First-principles data

[DFT (PBEsol)] tetragonal cerium ruthenium aluminum oxide Ce2RuAlO6 in No. 123: unit-cell parameter a = 5.400 Å, unit-cell edge length c = 3.821 Å, ρ_calc = 7.516 g/cc, mean nearest-neighbour (NN) spacing = 2.034 Å
[r2SCAN meta-GGA] Co3S4 in Fd-3m: unit-cell parameter a = 9.253 Å, ρ_calc = 5.115 g/cc, mean nearest-neighbour (NN) spacing = 2.157 Å; vs expt.: a = 9.42 Å (H1_1 (spinel type), diffraction), density = 4.87 g/cm³ (spinel, X-ray density)
[DFT (PBEsol)] monoclinic titanium ruthenium oxide TiRuO4 in No. 14, external pressure of 10 GPa: unit-cell parameter a = 4.785 Å, b = 4.777 Å, unit-cell edge length c = 4.819 Å, ρ_calc = 6.420 g/cc, mean nearest-neighbour (NN) spacing = 1.945 Å, minimum first-shell coordination distance d_min of Ti = 1.945 Å
[DFT (PBE)] TiWO5 in I4mm, at 10 GPa: unit-cell parameter a = 5.140 Å, unit-cell edge length c = 8.723 Å, ρ_calc = 4.492 g/cc, mean nearest-neighbour (NN) spacing = 1.827 Å, longest O–neighbour distance in the first coordination sphere = 1.863 Å, change in cell volume = -7.387 %
[DFT-LDA] tetragonal tungsten molybdenum oxide W3MoO12 in No. 123, external pressure of 6 GPa: unit-cell parameter a = 7.514 Å, unit-cell edge length c = 3.758 Å, ρ_calc = 6.570 g/cc, mean nearest-neighbour (NN) spacing = 1.877 Å, minimum first-shell coordination distance d_min of Mo = 1.872 Å, longest Mo–neighbour distance in the first coordination sphere = 1.879 Å
[r2SCAN meta-GGA] orthorhombic zirconium titanium molybdenum silicide ZrTiMo2Si4 in No. 25, under uniaxial strain of +2% in the [001] direction: unit-cell parameter a = 3.039 Å, b = 7.779 Å, unit-cell edge length c = 5.384 Å, ρ_calc = 5.784 g/cc, mean nearest-neighbour (NN) spacing = 2.567 Å, minimum first-shell coordination distance d_min of Mo = 2.492 Å
[DFT (PBE)] monoclinic samarium iron molybdenum germanide Sm2Fe2MoGe4 in No. 14: unit-cell parameter a = 6.980 Å, b = 6.999 Å, unit-cell edge length c = 7.002 Å, interaxial angle β in the conventional cell = 110.6 °
[DFT (PBEsol)] cubic intermetallic Ti2Ni in No. 227: unit-cell parameter a = 11.14 Å, ρ_calc = 5.931 g/cc, mean nearest-neighbour (NN) spacing = 2.504 Å, minimum first-shell coordination distance d_min of Ti = 2.448 Å, longest Ti–neighbour distance in the first coordination sphere = 2.955 Å; vs expt.: a = 11.319 Å (diffraction)
[DFT (PBE)] orthorhombic HfWSiGe in No. 47: unit-cell parameter a = 3.432 Å, b = 4.063 Å, unit-cell edge length c = 4.759 Å, ρ_calc = 11.59 g/cc, mean nearest-neighbour (NN) spacing = 2.659 Å
[DFT (PBEsol)] monoclinic Ge9Si2C5 in No. 6: unit-cell parameter a = 7.358 Å, b = 3.044 Å, unit-cell edge length c = 11.86 Å, ρ_calc = 4.844 g/cc, mean nearest-neighbour (NN) spacing = 1.975 Å, interaxial angle β in the conventional cell = 96.72 °
[DFT (PBE)] PbZrO3 in Amm2, -1.2% biaxial strain in the (001) plane: unit-cell parameter a = 4.113 Å, b = 5.853 Å, unit-cell edge length c = 6.151 Å, ρ_calc = 7.769 g/cc, mean nearest-neighbour (NN) spacing = 2.103 Å, minimum first-shell coordination distance d_min of Zr = 2.018 Å; vs expt.: PbZrO3 (Amm2): a = 4.134, b = 5.89, c = 5.897 Å (diffraction, on the paper's own axes); unstrained PbZrO3 (Pbam): density = 8.3 g/cm³
[PBE+D3(BJ)] orthorhombic HfGe2TiO8 in No. 25, under uniaxial strain of +3% in the [010] direction: unit-cell parameter a = 3.041 Å, b = 3.791 Å, unit-cell edge length c = 11.83 Å, ρ_calc = 6.082 g/cc, mean nearest-neighbour (NN) spacing = 1.899 Å, minimum first-shell coordination distance d_min of O = 1.806 Å